Calculated properties

Q: What does r²SCAN give for TaIrSi (F-43m) (-1.5% uniaxial strain along [111])?
A: The calculated smallest direct gap is 1.671 eV.

Q: What does GGA-PBEsol give for GaAuV (P-62m) (remark: not the ground state)?
A: The formation energy is 0.0 eV per atom.

Q: What does r²SCAN give for AlB2-type VB2 (P6/mmm) (-1.5% uniaxial strain along [0001])?
A: The mean transverse strain is 0.232 %.

Task: estimate the WC result for Ca3S2Te (P-3m1).
Answer: calculated band gap 1.2 eV

Task: estimate the HSE result for Sn2NiCo (P-3m1).
Answer: formation energy 0.0 eV per atom

Q: What does PET-OMat-S (machine-learned potential) give for YIrCoSi2 (I-4m2)?
A: The elastic constant C44 is 99.02 GPa, the Poisson's ratio (Hill average) is 0.250, the longitudinal speed of sound in a polycrystal is 5.832 km/s, the transverse speed of sound in a polycrystal is 3.367 km/s and the elastic Debye temperature is 444.3 K.

Task: estimate the SevenNet-l3i5 (machine-learned potential) result for Ga3AlGeO8 (Cm).
Answer: shear modulus (Hill average) 76.93 GPa, Young's modulus (Hill average) 197.7 GPa, highest zone-centre vibration of the computed cell 777.3 cm⁻¹, energy of mixing from Ga4GeO8 and Al4GeO8 in the C2/m structure 0.227 meV/atom, Poisson's ratio (Hill average) 0.285 and longitudinal speed of sound in a polycrystal 7.095 km/s

Q: What does MACE-MPA-0 (machine-learned potential) give for Sn2Al3RuZr3 (P-62m)?
A: The shear modulus (Hill average) is 39.08 GPa, the Young's modulus (Hill average) is 103.4 GPa, the elastic constant C11 is 131.7 GPa, the elastic constant C12 is 84.98 GPa, the elastic constant C13 is 73.42 GPa and the elastic constant C33 is 146.6 GPa.

Q: What does PBEsol+D3 give for Al2GaP2Sb (I-4m2)?
A: The calculated smallest direct gap is 1.035 eV.

Task: estimate the r²SCAN result for A15 SnV3 (ε_biax = +0.5% in the (001) plane) (remark: without LO-TO splitting).
Answer: highest zone-center phonon 264 cm⁻¹

Task: estimate the r2SCAN+SOC result for Pt3YP (P4mm) (ε_biax = -3% in the (001) plane).
Answer: density of states within about 0.2 eV of the Fermi level 0.372 states/eV per atom, energy relative to the unstrained cell 31.51 meV/atom and mean in-plane stress, positive in tension -10.47 GPa

Q: What does LAK give for Au7Cu (Fm-3m)?
A: The density of states within about 0.2 eV of the Fermi level is 0.286 states/eV per atom.

Q: What does r2SCAN+D3(BJ) give for Na2ZrO3 (C2/c) (on the lattice of Na2TiO3) (remark: without LO-TO splitting)?
A: The highest zone-center phonon is 780 cm⁻¹.

Q: What does GGA-PBEsol give for WScBaNaO6 (F-43m) (remark: doubtful)?
A: The electron effective mass is 0.59 electron masses.

Task: estimate the PET-OMat-S (machine-learned potential) result for Pt2YCa (P4/mmm) (+0.75% strain applied along the [001] axis).
Answer: lowest optical phonon at the zone centre (negative if imaginary) 67.07 cm⁻¹

Task: estimate the GGA-PBEsol result for CuAg (R-3m).
Answer: density of states within about 0.2 eV of the Fermi level 0.286 states/eV per atom, mean Fermi velocity 12.13 10⁵ m/s, shear modulus (Hill average) 43.46 GPa, Young's modulus (Hill average) 118.0 GPa, elastic constant C11 212.7 GPa and elastic constant C12 109.4 GPa

Q: What does PBEsol+DMFT give for Mo2SnS5Se (Cm) (ε_biax = -3% in the (001) plane)?
A: The largest lasting moment of a d shell in the paramagnet is 0.053 μB and the largest instantaneous moment of a d shell is 1.717 μB.

Task: estimate the HSE result for NbCrSr2O6 (C2/m) (at a pressure of 4 GPa) (remark: not the ground state; without LO-TO splitting).
Answer: highest zone-center phonon 879 cm⁻¹

Task: estimate the GGA-PBEsol result for SnPbNa2Cl6 (R3) (-3% axial strain along [0001] at fixed cross-section).
Answer: calculated smallest direct gap 3.264 eV

Q: What does r²SCAN give for AlZnScO4 (R3m) (-2.4% strain applied along the [0001] axis)?
A: The mean lattice thermal conductivity at 300 K is 17.86 W/(m K), the lattice thermal conductivity across the c axis at 300 K is 21.20 W/(m K), the lattice thermal conductivity along the c axis at 300 K is 11.18 W/(m K) and the mean lattice thermal conductivity at 300 K with a single isotope of each element is 18.21 W/(m K).

Q: What does vdW-DF3-opt2 give for 4H-ZnS (P63mc)?
A: The volume is 20 Å³ per atom.
Measurements on it find a volume of 19.81 Å³/atom (4-layer polytype, diffraction).

Task: estimate the r2SCAN+rVV10 result for SnNi4Y (Cmmm).
Answer: density of states within about 0.4 eV of the Fermi level 0.756 states/eV per atom

Task: estimate the r2SCAN+SOC result for Ga6Sr (P4/mmm).
Answer: density of states within about 0.2 eV of the Fermi level 0.315 states/eV per atom

Q: What does GW (G0W0@r2SCAN) give for Cd3Zn3S2Te4 (P3m1) (+2.25% shear strain between [1-100] and [0001])?
A: The calculated smallest direct gap is 1.011 eV.

Task: estimate the MACE-MPA-0 (machine-learned potential) result for VAuAl (Cmcm).
Answer: volume 15 Å³ per atom

Q: What does r²SCAN give for CdBa2O3 (Immm)?
A: The electron effective mass is 0.38 electron masses.

Task: estimate the PET-OMAD-S (machine-learned potential) result for Ti3Te (Pm-3n).
Answer: formation energy -0.4 eV per atom

Task: estimate the HSE result for CaGe (Cmcm) (ε_biax = -1.5% in the (001) plane).
Answer: density of states within about 0.2 eV of the Fermi level 0.276 states/eV per atom, mean Fermi velocity 4.322 10⁵ m/s, energy relative to the unstrained cell 3.910 meV/atom and mean in-plane stress, positive in tension -1.779 GPa

Q: What does r2SCAN+SOC give for Ti2W2Ta (I4/mmm)?
A: The volume is 17 Å³ per atom.

Q: What does GGA-PBEsol give for Ag2AsPN4 (I-4)?
A: The mean electronic relative permittivity is 6.941 and the long-wavelength refractive index (mean over directions) is 2.635.

Task: estimate the GGA-PBEsol result for IrV3 (Fm-3m).
Answer: phonon-limited resistivity at 300 K 27 μΩ cm

Task: estimate the r²SCAN result for Ag2CuAu3 (C2/m).
Answer: formation energy 0.0 eV per atom